| formula | space group | case | theory | result | observed |
|---|---|---|---|---|---|
| cubic Sr₂NiNbO₆ | #225 | - | r²SCAN | computed band gap 0.00 eV | - |
| V3GaC2 | P63/mmc | - | PBEsol | volume 10.6 Å³ per atom | - |
| cubic La₃YO₆ | #206 | - | HSE06 | computed band gap 4.52 eV | - |
| orthorhombic Cu₂NiO₃ | #59 | - | r²SCAN | energy of formation -0.86 eV per atom | - |
| Zr2ZnIn3 | Cmmm | (130) surface | r²SCAN | work function 4.31 eV | - |
| rhombohedral Co₂Sn₃S₃ | #148 | - | r²SCAN | shear modulus 68 GPa; Young's modulus 167 GPa | - |
| MnCr2O4 | Fd-3m | transition: Curie | HSE06 fit to orders | Curie-Weiss temperature by the fit to orders in HSE06 -212 K | Curie-Weiss temperature -350 K (spinel) |
| orthorhombic Sr₅Sb₂O₂ | #46 | (110) surface | r²SCAN | surface energy 0.65 J/m² | - |
| Zr3Ta2C5 | R-3m | - | PBEsol+DMFT at 600 K with a fixed double counting, paramagnetic | paramagnet's gap by DMFT 0.0 eV; mass enhancement by DMFT 1.02; electronic heat capacity coefficient γ by DMFT, per formula unit 6.4 mJ/(mol K²); instantaneous local moment by DMFT 1.605 μB; lasting local moment by DMFT 0.00 μB | - |
| thorianite (ThO₂) | - | - | r²SCAN | computed band gap 4.91 eV | band gap 5.4 eV (fluorite (cubic), single crystal, spectroscopic ellipsometry) |
| β-Li3PO4 | Pmn21 | - | derived from diffusion Monte Carlo on cohesion (with LDA's fixed nodes) and from the RPA on formation and cohesion (on r2SCAN's orbitals) | shortfall of the RPA's cohesive energy 0.27 eV per atom | - |
| Cu2Al2Te3Se | C2 | - | r2SCAN+rVV10 | volume 25.5 Å³ per atom | - |
| monoclinic AgMg₂InSe₄ | #8 | - | r2SCAN+rVV10 | computed band gap 0.59 eV | - |
| tetradymite-type Sb₂Te₂Se | - | start: HSE06 | GW (G₀W₀@HSE06) | computed band gap 0.44 eV | band gap 0.34 eV (296 K, optical transmission) |
| CsLi2Sb | Pmmn | - | r2SCAN+rVV10 | volume 31.3 Å³ per atom | - |
| stannite CuZn₂GaS₄ | - | - | r²SCAN | energy to give off solid S 1.24 eV per S atom; mass that the first step gives off as S 10.9 % | - |
| Co2Sn3Se3 | R-3 | (10-11) surface, no spin | r²SCAN | surface energy 0.83 J/m² | - |
| tetragonal Mo₅As₄ | #87 | - | the RPA on a reaction (on r2SCAN's orbitals) | energy given off on taking up solid S by the RPA 1.25 eV per S atom | - |
| rutile NbO₂ | - | - | r²SCAN | energy of formation -2.74 eV per atom | formation enthalpy -797 kJ/mol, or -2.75 eV/atom (rutile type) |
| cubic La₄As₃ | #220 | (111) surface | r2SCAN+rVV10 | surface energy 1.17 J/m² | - |
| triclinic Li₃Ga(BO₃)₂ | #2 | - | r²SCAN | shear modulus 41 GPa; Young's modulus 103 GPa | - |
| monoclinic BaAs₂P | #12 | - | r2SCAN+rVV10 | bulk modulus 44 GPa | - |
| monoclinic CaMn₃Al₉ | #12 | - | r²SCAN | net moment 0.00 μB per atom | - |
| monoclinic CdAsP | #5 | - | evGW0 | computed band gap 1.29 eV | - |